{"compound": "Ba6O5F", "space_group": "C2/m", "method": "r2SCAN", "lattice constant a [Å]": 6.782, "lattice constant b [Å]": 11.75, "lattice constant c [Å]": 6.782, "density [g/cm³]": 6.020, "mean distance to the nearest neighbour [Å]": 2.699, "β of the conventional cell [°]": 109.6}
{"compound": "Ba2GaSnAs", "space_group": "P21/m", "system": "(100) surface, 15.0 Å film", "method": "HSE12s+SOC", "calculated smallest direct gap [eV]": 0.533}
{"compound": "HfTi₇N₈", "space_group": "C2/m", "method": "MACE-MPA-0 (machine-learned potential)", "bulk modulus [GPa]": 250}
{"compound": "cotunnite (PbCl2)", "space_group": "Pnma", "system": "(110) surface, 3.6 Å film", "method": "HSE06", "calculated smallest direct gap [eV]": 4.471, "experimental value": "PbCl2 (Pnma): band gap = 4.86 eV (probably a direct gap, at an unstated temperature, from optical spectra, on microcrystals embedded in NaCl)"}
{"compound": "YCoSi", "space_group": "P4/nmm", "method": "HLE17", "density of states within about 0.4 eV of the Fermi level [states/eV per atom]": 0.945}
{"compound": "Y₆BSe₃S₂ (0 1 0) surface", "space_group": "C2/m", "system": "11.7 Å film", "method": "r2SCAN", "density of states within about 0.2 eV of the Fermi level [states/eV per atom]": 0.464}
{"compound": "Sr₂CaP₄ (0 1 0) surface", "space_group": "Fdd2", "system": "8.6 Å film", "method": "TASK", "calculated band gap [eV]": 1.8}
{"compound": "Ti₃CrAl₂C₂", "space_group": "P3m1", "system": "neutral vacant aluminum site (next to 6 Al, 3 Cr and 3 Ti), 32-atom cell, from the pure elements", "method": "PBEsol", "defect formation energy [eV]": 3.1}
{"compound": "Cd₄HgSeTe₄", "space_group": "Cm", "method": "MACE-MPA-0 (machine-learned potential)", "shear modulus (Hill average) [GPa]": 12.86, "Young's modulus (Hill average) [GPa]": 34.32, "Poisson's ratio (Hill average)": 0.335, "longitudinal speed of sound in a polycrystal [km/s]": 2.983, "transverse speed of sound in a polycrystal [km/s]": 1.487, "elastic Debye temperature [K]": 151.3}
{"compound": "Ga6PAs5", "space_group": "P31m", "system": "Sn substituting for As (site 2 of 2), 1 in 15", "method": "optB88-vdW", "remark": "doubtful: it includes the strain energy of another functional's geometry", "substitution energy [eV]": 1.4}
{"compound": "La₆Pd₃PtGe₄", "space_group": "C2", "method": "PBEsol", "calculated band gap [eV]": 0.0}
{"compound": "Hg₂Zn₃Se₄Te", "space_group": "Imm2", "method": "Stillinger-Weber (force field)", "lowest optical phonon at the zone centre (negative if imaginary) [cm⁻¹]": 39.93}
{"compound": "Cs₂Rb₂AgAu₃S₂Se₂", "space_group": "P1", "method": "HSE06", "energy of formation [eV/atom]": -0.8}
{"compound": "MoWNi8", "space_group": "P2/m", "method": "HSE06", "remark": "doubtful: the cell isn't fully relaxed", "volume [Å³/atom]": 12}
{"compound": "Y₂Sc₄Sn₃O₂", "space_group": "I4/mmm", "system": "germanium incorporated on the tin sublattice (8-fold site), 1 in 9", "method": "optPBE-vdW", "remark": "doubtful: it includes the strain energy of another functional's geometry", "substitution energy [eV]": -0.5}
{"compound": "La₃PtCu", "space_group": "C2/m", "method": "PET-OMAD-S (machine-learned potential)", "energy of formation [eV/atom]": -0.5}
{"compound": "ZrNiCuSi₂ (1 0 0) surface", "space_group": "I4̄m2", "system": "3.7 Å film", "method": "SCAN+rVV10", "density of states within about 0.2 eV of the Fermi level [states/eV per atom]": 0.463}
{"compound": "Ag4In5", "space_group": "C2/m", "system": "(100) surface, 15.0 Å film", "method": "r2SCAN", "work function [eV]": 4.2}
{"compound": "V₂O₅", "space_group": "C2/m", "system": "2D sheet, 1 layer", "method": "HSE06+D3", "calculated band gap [eV]": 3.7, "experimental value": "bulk V2O5 (Pmmn): band gap = 2.4 eV"}
{"compound": "NiPS (0 1 0) surface", "space_group": "P2₁/c", "system": "8.2 Å film", "method": "HSE06", "density of states within about 0.2 eV of the Fermi level [states/eV per atom]": 0.182}
{"compound": "zircon-type YVO₄", "system": "tungsten incorporated on the yttrium sublattice, 1 in 6", "method": "PBEsol", "remark": "doubtful: the result may have an error that comes from the set-up or the analysis", "mean distance from the doped site to its 8 nearest neighbours [Å]": 2.187}
{"compound": "TaWSe₂Te₂", "space_group": "P3m1", "system": "neutral vacant tantalum site (next to 6 Se), 36-atom cell", "method": "r2SCAN+rVV10", "largest shift of a host atom [Å]": 2.018}
{"compound": "WSnS₄", "space_group": "Cm", "system": "2D sheet, 3 layers", "method": "rVV10", "work function [eV]": 6.0}
{"compound": "Au₄Ag₅In", "system": "film, in (100) orientation,, about 7 Å thick (on the ordered crystal's own axes)", "method": "vdW-DF-C09", "remark": "doubtful", "density of states within about 0.2 eV of the Fermi level [states/eV per atom]": 0.220}
{"compound": "Cs2K2ZnSb2", "space_group": "R-3m", "method": "PBE0", "calculated widest gap near the Fermi level [eV]": 2.147, "calculated gap between filled and empty levels [eV]": 2.147}
{"compound": "Ba₂CoN₂ (0 0 1) surface", "space_group": "I4/mmm", "system": "12.7 Å film", "method": "r2SCAN", "remark": "doubtful", "orbital moment of the most magnetic element [μB]": 0.106}
{"compound": "Ba₂Lu₂O₅", "space_group": "Ima2", "system": "neutral vacant oxygen site (site 3 of 3), 36-atom cell, from the pure elements", "method": "r2SCAN", "defect formation energy [eV]": 6.2}
{"compound": "RhSbSe₄", "system": "iodine incorporated on the selenium sublattice (next to 1 Rh and 2 Sb) in a sheet, 1 in 24", "method": "HSE06", "calculated widest gap near the Fermi level [eV]": 1.109, "calculated gap between filled and empty levels [eV]": 0.000}
{"compound": "Pb₇S₂Se₂Te₃", "space_group": "P1̄", "system": "neutral vacant lead site (next to 2 Se and 4 Te), 28-atom cell, from the pure elements", "method": "SOGGA", "remark": "doubtful: it includes the strain energy of another functional's geometry", "defect formation energy [eV]": 2.2}
{"compound": "HfTiC2", "space_group": "P4/nmm", "system": "neutral C interstitial, 32-atom cell, from the pure elements", "method": "OFR2", "remark": "doubtful: it includes the strain energy of another functional's geometry", "defect formation energy [eV]": 3.0}
{"compound": "Mg2RhBiO6", "space_group": "R3", "system": "neutral Mg interstitial, 40-atom cell, from the pure elements", "method": "r2SCAN+SOC", "remark": "doubtful: it includes the strain energy of another functional's geometry", "defect formation energy [eV]": -3.1}
{"compound": "BiInNi₂O₆", "space_group": "R3", "system": "neutral vacant oxygen site (next to 2 Ni), 40-atom cell", "method": "PBEsol", "remark": "doubtful: the cell isn't fully relaxed", "density of states within about 0.4 eV of the Fermi level [states/eV per atom]": 0.403, "spin polarisation near the Fermi level [%]": -3.04, "net spin moment of the cell [μB]": 5.481, "largest spin moment on one atom [μB]": 0.967}